DFT results

MACE-MPA-0 (machine-learned potential) predicts that Zr6NbN7 (space group R-3m) (-1.5% biaxial strain in the (0001) plane) has a volume per atom of 11.9 Å^3/atom.
MACE-MPA-0 (machine-learned potential) predicts that SiNb3C2N2 (space group P-6m2) has a volume per atom of 11.0 Å^3/atom.
PET-OMAD-S (machine-learned potential) predicts that CaFCl (space group P63/mmc) (+0.75% uniaxial strain along [1-100]) has a volume per atom of 17.7 Å^3/atom. In experiments on unstrained CaFCl (P4/nmm), the volume is 17.23 Å³/atom (diffraction).
SevenNet-l3i5 (machine-learned potential) predicts that NbCoSc2O6 (space group C2/m) has a volume per atom of 12.5 Å^3/atom.